Simulation summary

We ran Stillinger-Weber (force field) on CdHgSeTe in R3m, no. 160 (biaxially strained by +1% in the (0001) plane) and found that its average volume per atom is 31 Å3/atom. When AgBi₂O₇Tl in I4̄m2, no. 119 (under an applied pressure of 2.5 GPa) is calculated with PBE, the electronic DOS in a window of about ±0.4 eV centered on the Fermi energy is 0.296 states/eV per atom. We ran PBE on O₅WZr in I4mm, no. 107 (remark: doubtful: it includes the strain energy of another functional's geometry) and found that its formation enthalpy is -2.6 eV atom⁻¹. When 1T-SSeSn is calculated with r2SCAN, the harmonic average of the effective mass of holes over crystal directions is 0.695 m0. We ran r2SCAN on Ga₃Sn in Cm, no. 8 and found that its electronic DOS in a window of about ±0.2 eV centered on the Fermi energy is 0.239 states/eV per atom. We ran SevenNet-0 (machine-learned potential) on CuNi3 in Pm-3m and found that its compression modulus is 183 GPa. When Cu₂O in R3̄m, no. 166 (under uniaxial strain of +1.2% in the [11̄00] direction) is calculated with PBEsol (remark: without LO-TO splitting), the highest optical phonon frequency at Γ is 684 1/cm. As measured, unstrained Cu2O (Pn-3m) has a highest zone-centre phonon of 79 meV (Γ4- (Γ15-) mode). When B₂FeNi in Pmc2₁, no. 26 is calculated with LAK (remark: doubtful), the electronic DOS in a window of about ±0.2 eV centered on the Fermi energy is 0.140 states/eV per atom. We ran PET-OMat-S (machine-learned potential) on LaO₆TaZr in P312, no. 149 and found that its min. optical phonon freq. at Γ (imag. as negative) is 72.41 1/cm. We ran PBEsol on TiGe2O6 in C222 (at 5 GPa) and found that its length of lattice vector a is 5.239 Å, its unit-cell edge length b is 9.529 Å, its length of lattice vector c is 6.032 Å, its ρ_calc is 3.189 g/cm³, its nearest-neighbor distance averaged over all atoms is 1.730 Å and its smallest first-neighbour distance of titanium is 1.779 Å. When EuOs₄Sb₁₂ in Im3̄, no. 204 (under uniaxial strain of +3% in the [111] direction) is calculated with PBE, the average volume per atom is 25 Å3/atom. We ran LDA on GeO₈Si₂Sn in C2, no. 5 (biaxially strained by +3% in the (001) plane) and found that its theoretical band-gap energy is 3.1 eV. We ran EAM (force field) on Mo₂Ni₉Ti in R3m, no. 160 (ε = +1% along [0001], all other strain components zero) and found that its strain energy is 1.008 meV/atom and its uniaxial normal stress (compression negative) is 2.640 GPa. When Sn3CO8 in C2 is calculated with r2SCAN, the theoretical band-gap energy is 1.7 eV. We ran PBE0@PBE on C in Fd3̄m, no. 227 (under uniaxial strain of -1.5% in the [110] direction) and found that its theoretical band-gap energy is 5.8 eV. As measured, unstrained C (diamond, Fd-3m) has a band gap of 5.5 eV (bulk). When zinc-blende GaN in F-43m (at 6 GPa) is calculated with PBE, the theoretical E_g^dir is 2.000 eV. In the lab, GaN (F-43m) at ambient pressure shows a band gap of 3.28 eV. We ran PBE on O₄SiZr in F4̄3m, no. 216 and found that its formation enthalpy is -3.0 eV atom⁻¹. In experiments on O4SiZr (phase not stated), the formation enthalpy is -2033.4 kJ/mol (298 K). When a nanosheet of NbS₂Se₂W (biaxially strained in plane by -0.75%) is calculated with PBEsol (remark: doubtful), the work function is 5.8 eV. When 1T-Se₂Ti (under an applied pressure of 3 GPa) is calculated with LDA, the electronic DOS in a window of about ±0.2 eV centered on the Fermi energy is 0.321 states/eV per atom and the ⟨v_F⟩ is 4.826 10⁵ m/s. When WC-type MoN in P6̄m2, no. 187 is calculated with PBEsol, the D(E_F) is 0.522 states/eV per atom and the ⟨v_F⟩ is 6.562 10⁵ m/s. We ran PET-OMat-S (machine-learned potential) on TiNbCu4 in Amm2 (-1% biaxial strain in the (001) plane) and found that its average volume per atom is 14 Å3/atom. When a nanosheet of AlGe₂S₅Sb (biaxially strained in plane by +1.6%) is calculated with PBEsol (remark: doubtful), the valence band maximum below the vacuum level is 5.1 eV. We ran PBE+D3(BJ) on LiHgP in F-43m (+3% biaxial strain in the (111) plane, other dimensions held) and found that its strain energy is 13.96 meV/atom and its avg. in-plane stress (+ = tension) is 3.708 GPa. When Al₂InN₄Sc in Pm, no. 6 is calculated with PBE, the length of lattice vector a is 5.199 Å, the unit-cell edge length b is 3.314 Å, the length of lattice vector c is 5.914 Å, the ρ_calc is 4.396 g/cm³ and the nearest-neighbor distance averaged over all atoms is 1.957 Å. We ran PBE on ordered Sn₀.₇₅Si₀.₂₅O₂ in Pmmm, no. 47 (biaxially strained by +2% in the (010) plane) and found that its theoretical E_g^dir is 0.462 eV. We ran LDA on Cl₂Mn in R3̄m, no. 166 (lattice parameters set to CoCl₂ values) and found that its Voigt–Reuss–Hill shear modulus is 23.00 GPa, its Hill-averaged Young's modulus is 61.47 GPa, its C11 is 109.6 GPa, its C12 is 50.53 GPa, its C13 is 40.33 GPa and its C33 is 87.88 GPa. When CdNi₃O₄ in Pm3̄m, no. 221 (under uniaxial strain of -0.5% in the [111] direction) is calculated with PBEsol, the length of lattice vector a is 4.295 Å, the ρ_calc is 7.389 g/cm³, the nearest-neighbor distance averaged over all atoms is 2.147 Å, the smallest first-neighbour distance of nickel is 2.147 Å, the largest Ni–ligand distance in the first coordination shell is 2.147 Å and the average lateral strain is 0.214 %. We ran PBE on MoTi in Cmmm, no. 65 (biaxially strained by +0.5% in the (001) plane) and found that its theoretical band-gap energy is 0.0 eV. When ordered Mo₀.₂₅W₀.₇₅S₂ in Imm2, no. 44 (biaxially strained by +0.8% in the (001) plane) is calculated with GFN1-xTB (tight binding), the harmonic average of the effective mass of holes over crystal directions is 0.785 m0, the strain energy is 0.963 meV/atom and the avg. in-plane stress (+ = tension) is 1.090 GPa. We ran PBE on CuPt-type GaAs₀.₅Sb₀.₅ and found that its compression modulus is 51 GPa. When C₂TiV in R3̄m, no. 166 (biaxially strained by -1% in the (112̄0) plane) is calculated with PET-OMAD-S (machine-learned potential), the strain energy is 3.078 meV/atom and the avg. in-plane stress (+ = tension) is -5.425 GPa. We ran r2SCAN+rVV10 on BiNi in P6₃/mmc, no. 194 (lattice parameters set to NiSb values) and found that its electronic DOS in a window of about ±0.2 eV centered on the Fermi energy is 0.485 states/eV per atom, its ⟨v_F⟩ is 7.352 10⁵ m/s and its largest atomic spin magnetic moment is 0.000 μB.